MoZn<sub>3</sub> in #221 by PBEsol => density of states N(E) averaged over approximately E<sub>F</sub> ± 0.2 eV 0.253 states/eV per atom, average Fermi velocity 5.021 10⁵ m/s
YF<sub>3</sub> in #221 by BLYP => G<sub>H</sub> 31.27 GPa, VRH Young's modulus 82.77 GPa, elastic stiffness coefficient c<sub>11</sub> 209.9 GPa, elastic stiffness coefficient c<sub>12</sub> 12.39 GPa, elastic stiffness coefficient c<sub>44</sub> 10.69 GPa
defect chalcopyrite CdGa<sub>2</sub>Se<sub>4</sub> by PBEsol => D<sub>calc</sub> 5.334 g/cm³, mean nearest-neighbour (NN) spacing 2.452 Å, a 5.725 Å, lattice constant c 10.78 Å, average distance from the Se site to its 3 nearest neighbors 2.493 Å; vs experiment: density = 5.32 g/cm³ (defect chalcopyrite), a = 5.743, c = 10.756 Å (structure refinement)
L11 PtPd, biaxially strained by -3% in the (0001) plane by PET-OMat-S (machine-learned potential) => elastic strain energy 31.68 meV per atom, average in-plane stress (σ<sub>xx</sub> + σ<sub>yy</sub>)/2 (tensile > 0) -11.82 GPa
MgZnSnSe<sub>4</sub> in #40 by PET-OMAD-S+D3(BJ) (machine-learned potential) => cell volume per atom 24.9 Å³/atom
Ni<sub>2</sub>AuIn<sub>3</sub> in #65 by PBEsol => theoretical E<sub>g</sub> 0.00 eV
Ti4CN3 in Cmmm by PBEsol => a 5.984 Å, unit-cell parameter b 8.458 Å, lattice constant c 2.986 Å, D<sub>calc</sub> 5.394 g/cm³, mean nearest-neighbour (NN) spacing 2.107 Å, shortest C nearest-neighbour distance 2.097 Å
Y<sub>2</sub>AlN<sub>3</sub> in #71 by optB88-vdW => cell volume per atom 12.9 Å³/atom
GeSi<sub>7</sub> in #38, biaxially strained by -0.5% in the (100) plane by PBE0 => theoretical minimum direct band gap 1.874 eV
Fe<sub>2</sub>SeTe in #164 by PW91 => magnetic moment 1.37 Bohr magnetons per atom
orthorhombic NaOH, shear strain of +3.6% between the [100] and [010] directions by PBE => elastic strain energy 0.332 meV per atom, shearing stress 0.261 GPa
CoTiSbO<sub>6</sub> in #102 by PBE+U => cell volume per atom 11.0 Å³/atom
Na4AsBr in No. 139, (001) plane strained biaxially by -1% by vdW-DF-C09 => theoretical E<sub>g</sub> 0.00 eV
WMoO<sub>6</sub> in #123 by SevenNet-0 (machine-learned potential) => cell volume per atom 14.3 Å³/atom
NbCuBr<sub>2</sub>F in #10 by r2SCAN => D<sub>calc</sub> 5.416 g/cm³, mean nearest-neighbour (NN) spacing 2.355 Å, a 4.101 Å, unit-cell parameter b 3.302 Å, lattice constant c 7.848 Å, conventional unit-cell parameter β 104.7 degrees
YGa<sub>2</sub>N<sub>3</sub> in #71 by PBEsol => conduction-band effective mass 0.10 m_e
HfSnSSe<sub>3</sub> in #156, biaxially strained by +2% in the (0001) plane by r²SCAN+D3(BJ) => a 3.819 Å, lattice constant c 12.12 Å, D<sub>calc</sub> 6.143 g/cm³, mean nearest-neighbour (NN) spacing 2.663 Å, shortest Hf nearest-neighbour distance 2.677 Å, maximum first-shell bond length around hafnium 2.680 Å
GaAl<sub>3</sub>B<sub>2</sub>As<sub>6</sub> in #8 by LDA => m<sub>h</sub>* (harmonic average over directions) 0.191 m_e
Au in #225 by revPBE => elastic stiffness coefficient c<sub>44</sub> 23.61 GPa, Poisson's ratio (Hill) 0.437, aggregate compressional wave velocity V<sub>P</sub> 2.889 km s⁻¹, transverse wave speed c<sub>T</sub> in a polycrystalline solid 0.969 km s⁻¹, Debye temperature (elastic) 124.5 K; vs experiment: C44 = 42 GPa (fcc, 298 K), Poisson's ratio = 0.42, longitudinal speed of sound = 3240 m/s, or 3.24 km/s (293 K, hard-drawn), transverse speed of sound = 1.176 km/s (298 K, quasi-isotropic), Debye temperature = 165 K (low-temperature value)
Pd2RuPtSi8 in Pmm2 by r2SCAN => formation enthalpy -0.31 eV per atom
NiSnO<sub>2</sub>Cl<sub>2</sub>, isolated sheet by PBE (remark: doubtful) => work function 4.74 eV
CsK<sub>4</sub> in #12 by r2SCAN => lowest ω<sub>opt</sub>(Γ) (< 0 if imaginary) 19.86 cm⁻¹
LuTi<sub>5</sub> in #191 by MACE-MPA-0 (machine-learned potential) (remark: doubtful: it relaxed to a cell whose proportions differ from the given one's by over 8%) => cell volume per atom 20.7 Å³/atom
sphalerite ZnTe by Stillinger-Weber (force field) => cell volume per atom 28.4 Å³/atom; vs experiment: volume = 28.22 Å³/atom (diffraction)
ZrTa<sub>2</sub> in #139, [001] axis strained uniaxially by -1.5% by EAM (force field) => cell volume per atom 19.3 Å³/atom
Hf3Zr in Pmm2, -2.4% biaxial strain in the (010) plane by PBE => theoretical E<sub>g</sub> 0.00 eV
SrWO<sub>2</sub>Se in #123 by PW91 => density of states N(E) averaged over approximately E<sub>F</sub> ± 0.2 eV 0.546 states/eV per atom
Ge3Si3N8 in C2, +2.4% uniaxial strain along [001] by HSE06@PBE => theoretical E<sub>g</sub> 4.68 eV
BaCaHf2O6 in Amm2 by vdW-DF-cx => lowest ω<sub>opt</sub>(Γ) (< 0 if imaginary) -86.68 cm⁻¹
BaMg<sub>2</sub>P<sub>2</sub> in #164, biaxially strained by +0.75% in the (0001) plane by GW (G₀W₀@PBEsol) => theoretical E<sub>g</sub> 1.83 eV
In2GaAuSb4 in R3m by PBE => density of states N(E) averaged over approximately E<sub>F</sub> ± 0.2 eV 0.470 states/eV per atom
CsRbGa<sub>6</sub> in #8, shear strain of +1.8% between the [010] and [100] directions by revPBE => theoretical minimum direct band gap 0.578 eV